Computed values

crystal & space group & case & theory & remark & result & lab value \\
\hline
Hg$_2$Zn$_3$Se$_3$Te$_2$ & Cm & - & GGA-PBEsol & - & formation energy -0.4 eV/atom & - \\
AgAs$_2$ & P2$_1$/c & Ag-site Cu, 1-in-8 replacement & GGA-PBEsol & - & ΔE$_{sub}$ 0.0 eV & - \\
Ti5WCo4 & P4/mmm & (110) surface, 8.5 Å film & HISS & - & calculated electronic band gap 0.0 eV & - \\
Ru3OsTe4Se4 & C2/m & - & PET-MAD-S 1.6 (machine-learned potential) & - & bulk modulus B$_0$ 111 GPa & - \\
Ca$_2$Ga$_2$Al$_5$ & P4/mmm & neutral Ga-on-Al antisite (10-fold site), vs. pure elements, 36 atoms/cell & PET-MAD-S 1.6 (machine-learned potential) & - & ΔE$_f$ -0.1 eV & - \\
Mg2Ag5Cu & Pbam & Au substituting for Mg, 1 in 8 & HSEsol & - & density of states N(E) averaged over approximately E$_F$ ± 0.4 eV 0.230 states/eV per atom & - \\
ReSeTe & P$\bar{1}$ & - & r2SCAN+D3(BJ) & - & CBM effective mass 1.88 m₀ & - \\
Zr$_6$Ni$_2$Si$_5$Ge & P1 & middle pair & mBEEF & - & density of states N(E) averaged over approximately E$_F$ ± 0.4 eV 0.466 states/eV per atom & - \\
CoNiCu2 & R-3m & (11-20) surface, 7.4 Å film & r²SCAN & - & electron work function 4.4 eV & - \\
LaNi$_4$Cu & P$\bar{6}$m2 & Cu-site Ag, 1-in-6 replacement & r²SCAN & - & density of states N(E) averaged over approximately E$_F$ ± 0.4 eV 0.776 states/eV per atom; spin polarisation of the electronic states near the Fermi level -43.86 %; maximum local spin moment 0.361 Bohr magnetons & - \\
Cd8S7Se & R3m & neutral Cd interstitial, 48-atom cell, from the pure elements & PET-OMat-S (machine-learned potential) & - & ΔE$_f$ 2.1 eV & - \\
Cs$_2$TaBr$_6$ & Fm$\bar{3}$m & (110) facet, thickness t = 15.1 Å & SOGGA & - & electron work function 3.7 eV & - \\
In2GaAlP2As2 & C2 & - & GGA-PBEsol & - & isotropic shear modulus μ (Hill approximation) 36.40 GPa; Hill Young's modulus E$_H$ 92.88 GPa; E$_{mix}$ (ref. Ga$_3$AlP$_2$As$_2$ and In$_3$AlP$_2$As$_2$, both Fmm2) 2.063 meV/atom; Poisson's ratio (Hill) 0.276; Vickers hardness (empirical model) 5.496 GPa; isotropic aggregate V$_P$ 5.020 km s⁻¹ & - \\
GeGaSbSe & P3m1 & two-dimensional structure, 1-layer & DFT-LDA & - & CBM effective mass 0.15 m₀ & - \\
FeIr$_2$Ni & I$\bar{4}$m2 & (100) facet, thickness t = 7.3 Å & HSE & - & magnetic moment per atom 1.3 μB per atom & - \\
SrCoSeO$_6$ & P312 & - & GGA-PBEsol & - & density of states N(E) averaged over approximately E$_F$ ± 0.4 eV 0.401 states/eV per atom; spin polarisation of the electronic states near the Fermi level -71.86 %; maximum local spin moment 0.664 Bohr magnetons & - \\
Hf$_2$AgS$_4$ & Fd$\bar{3}$m & - & GGA-PBEsol & - & formation energy -1.3 eV/atom & - \\
K$_3$ReH$_6$ & Fm$\bar{3}$m & K-site Sr (6-fold site), 1-in-12 replacement & BLYP & - & total spin magnetic moment of the cell 7 Bohr magnetons; maximum local spin moment 1.639 Bohr magnetons & - \\
TlNO2 & P3121 & - & r²SCAN & - & formation energy -0.4 eV/atom & TlNO2 (cubic, Pm-3m): formation enthalpy = -142 kJ/mol (298 K) \\
V5Cr & P63/mmc & (10-10) surface, 12.8 Å film & r2SCAN+rVV10 & - & γ$_{surf}$ 3.1 J/m2 & - \\
LiTlSe$_2$ & I$\bar{4}$2d & (110) facet, thickness t = 8.4 Å & vdW-DF3-opt1 & doubtful: it includes the strain energy of another functional's geometry & γ$_{surf}$ 0.4 J/m2 & - \\
HgTl & Pm$\bar{3}$m & (110) facet, thickness t = 10.6 Å & HSE03+SOC & doubtful: it includes the strain energy of another functional's geometry & γ$_{surf}$ 0.2 J/m2 & - \\
Pd$_5$PtCu$_4$ & P2/m & - & GGA-PBEsol & - & volume per atom 13 Å3/atom & - \\
MgTiIrAl & F-43m & (110) surface, 4.4 Å film & HSE12 & doubtful: it includes the strain energy of another functional's geometry & γ$_{surf}$ 1.8 J/m2 & - \\
Sr$_4$Ir$_2$CoPt & Pm & - & GGA-PBEsol & - & volume per atom 31 Å3/atom & - \\
Zr$_2$S$_3$Se & Pmn2$_1$ & two-dimensional structure, 1-layer & r²SCAN & - & ionization energy 6.4 eV & ZrS1.5Se0.5 (alloy, P-3m1): ionisation energy = 6.74 eV ((001) face, photoemission threshold) \\
LaIrO$_5$ & C2/c & - & HSE & - & formation energy -1.4 eV/atom & - \\
Mg$_2$Cd$_3$Se$_3$Te$_2$ & Cm & neutral Cd-on-Te antisite (next to 1 Cd and 3 Mg), 30-atom host supercell & PBEsol0 & doubtful: the moment doesn't fit the electron count, so bands are partly filled on this k-mesh & total spin magnetic moment of the cell 1.5 Bohr magnetons; maximum local spin moment 0.138 Bohr magnetons & - \\
Ta$_2$Mo$_4$BC$_3$ & Amm2 & - & GGA-PBEsol & doubtful: the cell and its end members may not have kept one structure & E$_{mix}$ (ref. TaMo$_2$B$_2$ and TaMo$_2$C$_2$, both P4/mbm) 25.37 meV/atom & - \\
Ca$_2$Au$_2$PSb & P3m1 & Sb-site S, 1-in-9 replacement & r²SCAN & - & density of states N(E) averaged over approximately E$_F$ ± 0.4 eV 0.278 states/eV per atom & - \\
Mg$_2$YSi$_2$ & P4/mmm & neutral Si-on-Mg antisite (site 2 of 2), 30-atom host supercell & LAK & - & density of states N(E) averaged over approximately E$_F$ ± 0.4 eV 0.337 states/eV per atom & - \\
ZrCoNiZn & F$\bar{4}$3m & - & HSE & - & calculated electronic band gap 0.0 eV & - \\